Simulation summary

- Ge2 Sb1 Sc1 Te5 (space group P3m1, No. 156), +1% biaxial strain in the (0001) plane: rev-vdW-DF2 strain normal to the (0001) plane -0.801 %
- hafnium orthosilicate (space group Fmmm, No. 69), -2.4% uniaxial strain along [010]: MACE-MPA-0 (machine-learned potential) volume 23.8 Å³/atom; vs experimental value: unstrained HfSiO4 (I41/amd): volume 10.73 Å³/atom (diffraction)
- Al4P3As (space group Amm2), +2% biaxial strain in the (001) plane: WC calculated band gap 1.20 eV
- wurtzite AlP (space group P63mc): GFN1-xTB (tight binding) shear modulus (Hill average) 36.95 GPa, Young's modulus (Hill average) 93.94 GPa, elastic constant C11 122.4 GPa, elastic constant C12 48.04 GPa, elastic constant C13 33.60 GPa, elastic constant C33 140.3 GPa
- Nb1 O8 Ti2 V1 (space group Pmmm, No. 47): PET-OMat-S (machine-learned potential) shear modulus (Hill average) 83.03 GPa, Young's modulus (Hill average) 219.8 GPa, Poisson's ratio (Hill average) 0.324, longitudinal speed of sound in a polycrystal 8.353 km/s, transverse speed of sound in a polycrystal 4.265 km/s, elastic Debye temperature 637.0 K
- Mg1 O3 Zn2 (space group Cm, No. 8), +3.6% biaxial strain in the (100) plane: PBEsol mean electron effective mass 0.21 m_e
- Ge1 O8 Si3 (space group P-4m2, No. 115), at 9 GPa: PBE lattice constant a 5.251 Å, lattice constant c 7.477 Å, density 2.294 g/cm³, mean distance to the nearest neighbour 1.594 Å, shortest distance from Ge to its first shell of neighbours 1.687 Å, longest distance from Ge to its first shell of neighbours 1.687 Å
- R8 silicon: LDA volume 17.4 Å³/atom; vs experimental value: Si (Fd-3m): volume 20.02 Å³/atom (diffraction)
- Cu2InGaSe4 (space group I-4), +1.5% biaxial strain in the (110) plane: PBE volume 24.6 Å³/atom
- titania (space group P42/nmc, No. 137): LAK volume 10.1 Å³/atom; vs experimental value: TiO2 (P42/mnm): volume 10.39 Å³/atom (300 K, diffraction)
- As1 Ga4 P2 Sb1 (space group P-42m, No. 111): PBE+D3(BJ) lowest optical phonon at the zone centre (negative if imaginary) 63.99 cm⁻¹
- Ge2 N4 Sn1 (space group Pm, No. 6), -0.75% uniaxial strain along [100]: MACE-MPA-0 (machine-learned potential) energy relative to the unstrained cell 0.245 meV/atom, uniaxial stress, positive in tension -0.739 GPa
- Mo2 S3 Se1 (space group P3m1, No. 156), +3.6% uniaxial strain along [11-20], other dimensions held: PET-MAD-S 1.6+D3(BJ) (machine-learned potential) energy relative to the unstrained cell 14.34 meV/atom, uniaxial stress, positive in tension 6.708 GPa
- CuPt-ordered In2PAs: MACE-MPA-0 (machine-learned potential) lowest optical phonon at the zone centre (negative if imaginary) 52.54 cm⁻¹
- C3 Ta2 Zr1 (space group C2/m, No. 12), C2/m order: PET-MAD-S 1.6 (machine-learned potential) volume 11.7 Å³/atom
- Sr2ZnBi2 (space group Ibam): PBE (remark: doubtful) density of states within about 0.2 eV of the Fermi level 0.082 states/eV per atom
- F8 Na3 Ti1 (space group Cmcm, No. 63): LDA (remark: doubtful: it includes the strain energy of another functional's geometry) formation energy -3.00 eV/atom
- Ga1 Mn1 Os1 Pt1 (space group F-43m, No. 216): PET-OMat-S (machine-learned potential) (remark: not the ground state) volume 14.4 Å³/atom
- Ag6InSn (space group Pmm2): r2SCAN density of states within about 0.2 eV of the Fermi level 0.294 states/eV per atom
- C2 Ge3 (space group Cm, No. 8), -0.75% biaxial strain in the (001) plane: PBE volume 14.0 Å³/atom
- SnGeSi2O8 (space group P2/m), -1.2% biaxial strain in the (001) plane: PBE lattice constant a 4.387 Å, lattice constant b 2.857 Å, lattice constant c 9.043 Å, density 5.501 g/cm³, mean distance to the nearest neighbour 1.839 Å, shortest distance from Ge to its first shell of neighbours 1.893 Å
- Cs2 Hg1 Se1 (space group Fm-3m, No. 225): vdW-DF-C09 bulk modulus 25 GPa
- Ga1 N4 Sc1 Y2 (space group Cm, No. 8): r2SCAN density 5.647 g/cm³, mean distance to the nearest neighbour 2.175 Å, lattice constant a 10.84 Å, lattice constant b 3.265 Å, lattice constant c 5.835 Å, β of the conventional cell 97.03 °
- Mo1 Pb2 (space group P6222, No. 180): PBE density 12.46 g/cm³, mean distance to the nearest neighbour 3.000 Å, lattice constant a 5.547 Å, lattice constant c 7.659 Å, mean distance from the Pb site to its 10 nearest neighbours 3.130 Å
- Ba2 F1 N1 (space group P-3m1, No. 164), +4.5% biaxial strain in the (0001) plane: PBE (remark: without LO-TO splitting) highest zone-center phonon frequency 373 cm-1
- O6 Pb1 Sr1 Ti2 (space group P4mm, No. 99), on the lattice of BaSrTi2O6: HSE06 calculated band gap 3.29 eV; vs experimental value: Pb0.5Sr0.5TiO3 (alloy): optical gap 3.55 eV (film)
- C1 N1 Ti2 (space group R-3m, No. 166), -2.4% uniaxial strain along [1-100]: PBE volume 9.7 Å³/atom
- Au1 Cl3 K2 (space group P-3m1, No. 164): PBE+D3 formation energy -1.33 eV/atom
- Bi1 Fe1 La1 O6 Sc1 (space group R3, No. 146), +1.6% biaxial strain in the (0001) plane: mBJ largest spin moment on one atom 4.106 μB
- marcasite-type OsP2 (space group Pnnm), +1% uniaxial strain along [100]: LDA energy relative to the unstrained cell 1.594 meV/atom, uniaxial stress, positive in tension 3.576 GPa
- NbReB (space group Fmmm): MACE-MPA-0 (machine-learned potential) formation energy -0.41 eV/atom
- Co2GeSi (space group P21), +2% biaxial strain in the (001) plane: PET-OMAD-S+D3(BJ) (machine-learned potential) energy relative to the unstrained cell 9.905 meV/atom, mean in-plane stress, positive in tension 7.039 GPa